DFT results

Formula	Symmetry	Case	lab value	Theory	Remark	Result
orthorhombic Si₇C	#38	-3% biaxial strain in the (010) plane	-	PBEsol	-	longest Si–neighbour distance in the first coordination sphere 2.365 Å; lattice strain Δd/d_0 of the (010) planes 2.243 %
monoclinic PNO	#9	+3% biaxial strain in the (001) plane, other dimensions held	-	HSE06+BSE	-	E_b^exc of the direct-exciton ground state 1.487 eV; lowest bright exciton energy 5.812 eV; refractive index n at 589 nm with electron-hole interaction 1.836
tetragonal MoInO₄	#109	-	-	r²SCAN	-	theoretical density 6.328 g/cm3; avg. NN distance r_NN 1.970 Å; cell length a 6.709 Å; unit cell dimension c 6.407 Å; average distance d_avg from In to the 6 nearest atoms 2.153 Å
NbNiGe	P63mc	-	-	r2SCAN+rVV10	-	cell volume per atom 14 Å³ per atom
tetragonal Si₃Ge₂Sn	#119	at 2 GPa	-	r²SCAN	-	theoretical lowest direct bandgap 0.374 eV
monoclinic Y₂MoWO₈	#5	-	-	PBEsol	-	cell volume per atom 12 Å³ per atom
tetragonal YAg₂GaS₄	#82	-	-	MACE-MPA-0 (machine-learned potential)	-	frequency of the lowest Γ-point optical mode (negative values denote imaginary frequencies) 31.29 cm-1
rhombohedral BePb₄SSe₄	#160	-	-	HSE06	-	effective mass of electrons 0.73 m_e
monoclinic CdBi₂Te₂Se₂	#5	-	-	HSE06	-	theoretical density 6.989 g/cm3; avg. NN distance r_NN 2.806 Å; cell length a 8.702 Å; b 9.177 Å; unit cell dimension c 7.087 Å; lattice angle β of the conventional cell 127.6 deg
Pb3FeNb2O9	P-3m1	on the lattice of Ba3FeNb2O9	-	PBEsol	-	avg. NN distance r_NN 2.161 Å; mean bond length between the Pb site and its 12 nearest neighbours 2.870 Å
BaAuPb3	I4mm	-	-	PBEsol	-	cell volume per atom 31 Å³ per atom
BiS2	P21	-	-	r2SCAN+D3(BJ)	-	theoretical density 6.312 g/cm3; avg. NN distance r_NN 2.419 Å; cell length a 4.028 Å; b 10.15 Å; unit cell dimension c 7.311 Å; lattice angle β of the conventional cell 106.0 deg
trigonal Zn₂STe	#156	+1.2% biaxial strain in the (11-20) plane	-	r²SCAN	-	strain energy 2.443 meV per atom; mean in-plane stress σ_∥ (positive = tensile) 1.351 GPa
orthorhombic titanium orthosilicate	#30	-	-	r2SCAN+D3(BJ)-ATM	-	frequency of the lowest Γ-point optical mode (negative values denote imaginary frequencies) 180.7 cm-1; mean high-frequency relative permittivity 5.143; direction-averaged n(0) 2.268
tetragonal LaAgIn₅	#123	-	-	HSE06	-	frequency of the lowest Γ-point optical mode (negative values denote imaginary frequencies) 53.96 cm-1
orthorhombic BaSrHgSb₂	#36	-	-	PBEsol+D3(BJ)	-	cell volume per atom 31 Å³ per atom
trigonal Sr₃TiAl₂O₉	#164	-	-	MACE-MPA-0 (machine-learned potential)	-	enthalpy of formation -3.0 eV atom⁻¹
Ca2In3GaTe8	Pm	+3.6% biaxial strain in the (010) plane, other dimensions held	-	evGW0@r2SCAN	-	theoretical lowest direct bandgap 2.098 eV
rhombohedral YInS₃	#161	-	-	r²SCAN	-	mean high-frequency relative permittivity 6.731; direction-averaged n(0) 2.594; extraordinary minus ordinary refractive index -0.007
tetragonal Cs₂HgSnTe₄	#121	-	-	LDA	-	frequency of the lowest Γ-point optical mode (negative values denote imaginary frequencies) 24.33 cm-1
Hf4O	Pm-3m	-	-	MACE-MPA-0 (machine-learned potential)	-	cell volume per atom 18 Å³ per atom
tetragonal MgMo₂Rh₃	#123	-	-	SevenNet-l3i5 (machine-learned potential)	without LO-TO splitting	highest phonon wavenumber at q = 0 (without LO–TO splitting) 241 cm-1
cubic ZrAuAl	#216	-	-	PBEsol	-	cell volume per atom 20 Å³ per atom
orthorhombic gallium monoxide	#44	-	-	MACE-MPA-0 (machine-learned potential)	-	cell volume per atom 16 Å³ per atom
Hf2O	P-3m1	-	-	PBEsol	-	density of electronic states g(E) within roughly 0.2 eV on either side of the Fermi level 0.246 states/eV per atom; ⟨v_F⟩ 6.401 10⁵ m/s; direction-averaged Drude plasma frequency 4.424 eV; in-plane Drude plasma frequency 3.545 eV; unscreened plasma frequency along c 5.795 eV; direction-averaged ρλ 17.50 10⁻¹⁶ Ω m²
monoclinic Au₂Br₃Cl	#6	at 4 GPa	-	r2SCAN+D3(BJ)	without LO-TO splitting	highest phonon wavenumber at q = 0 (without LO–TO splitting) 244 cm-1
cubic V₄GeSn₃	#215	-	-	mBEEF	not the ground state	theoretical E_g 0.0 eV
L12 TiRh₃	-	+1.5% uniaxial strain along [001]	unstrained TiRh3 (Pm-3m): volume = 13.96 Å³/atom (diffraction)	HSE06	-	cell volume per atom 14 Å³ per atom
rhombohedral lanthanum aluminate	#167	-1% uniaxial strain along [11-20]	unstrained LaAlO3 (perovskite, R-3c): band gap = 5.6 eV	HSE06	-	theoretical lowest direct bandgap 4.928 eV
monoclinic Y₂InCu₃O₆	#12	-	-	LDA	doubtful	orientationally averaged effective hole mass (harmonic average) 3.334 m_e
Sr2TiGeO6	Fm-3m	-	-	OFR2	doubtful	effective mass of electrons 1.56 m_e
chalcopyrite AuInS₂	-	-	-	LDA	doubtful: it includes the strain energy of another functional's geometry	enthalpy of formation -0.3 eV atom⁻¹